DFT results

C16H11N3 (No. 2), external pressure of 1 GPa | HSE06+D3 | lattice parameter a: 8.325 angstrom | b-axis lattice constant: 8.456 angstrom | c: 8.725 angstrom | ρ: 1.494 g/cm³ | average nearest-neighbor distance ⟨dNN⟩: 1.158 angstrom | shortest H–X distance (X in the first shell): 1.077 angstrom
Sc2VSi2 (No. 12) | PBE | lattice parameter a: 10.97 angstrom | b-axis lattice constant: 3.822 angstrom | c: 9.690 angstrom | conventional-cell β: 119.5 degrees
AgAlS2 (No. 33), uniaxial strain ∥ [001]: +1.5% | HSE06 | lattice parameter a: 6.599 angstrom | b-axis lattice constant: 7.992 angstrom | c: 6.556 angstrom | ρ: 3.823 g/cm³ | average nearest-neighbor distance ⟨dNN⟩: 2.332 angstrom | shortest Ag–X distance (X in the first shell): 2.561 angstrom; vs expt.: unstrained AgAlS2 (chalcopyrite, I-42d): density = 3.94 g/cm³
A15 Cr3Ge, ε_biax = -4.5% in the (111) plane | r2SCAN | lattice parameter a: 4.463 angstrom | ρ: 8.582 g/cm³ | average nearest-neighbor distance ⟨dNN⟩: 2.286 angstrom | shortest Ge–X distance (X in the first shell): 2.448 angstrom | maximum distance from Ge to its first-shell neighbors: 2.541 angstrom | lattice strain perpendicular to the (111) planes: 3.725 %; vs expt.: unstrained Cr3Ge (cubic, Pm-3n): density = 7.28 g/cm³; unstrained Cr3Ge (β-W type, Pm-3n): a = 4.623 Å
Sb2Se3 (No. 166), external pressure of 2 GPa | r2SCAN | lattice parameter a: 4.116 angstrom | c: 25.01 angstrom | ρ: 6.520 g/cm³ | average nearest-neighbor distance ⟨dNN⟩: 2.877 angstrom | mean distance d_avg of the 3 nearest atoms from the Sb site: 2.889 angstrom; vs expt.: Sb2Se3 (R-3m): a = 4.02 Å (film, 15 nm, RHEED); Sb2Se3 (orthorhombic, Pnma) at ambient pressure: density = 5.84 g/cm³
Zr3TiCo4Ge4 (No. 6) | r2SCAN | lattice parameter a: 6.471 angstrom | b-axis lattice constant: 3.891 angstrom | c: 7.112 angstrom | ρ: 7.862 g/cm³ | average nearest-neighbor distance ⟨dNN⟩: 2.478 angstrom | conventional-cell β: 90.11 degrees
In2GaBNP3 (P1), -2% biaxial strain in the (010) plane | HSE06 | lattice parameter a: 5.168 angstrom | b-axis lattice constant: 5.354 angstrom | c: 6.000 angstrom | ρ: 5.099 g/cm³ | average nearest-neighbor distance ⟨dNN⟩: 1.943 angstrom | shortest In–X distance (X in the first shell): 2.187 angstrom
Mn2Co4SiGe (No. 123), ε_biax = +1% in the (001) plane | r2SCAN | lattice parameter a: 4.021 angstrom | c: 5.585 angstrom | ρ: 8.207 g/cm³ | average nearest-neighbor distance ⟨dNN⟩: 2.439 angstrom | shortest Co–X distance (X in the first shell): 2.430 angstrom | maximum distance from Co to its first-shell neighbors: 2.857 angstrom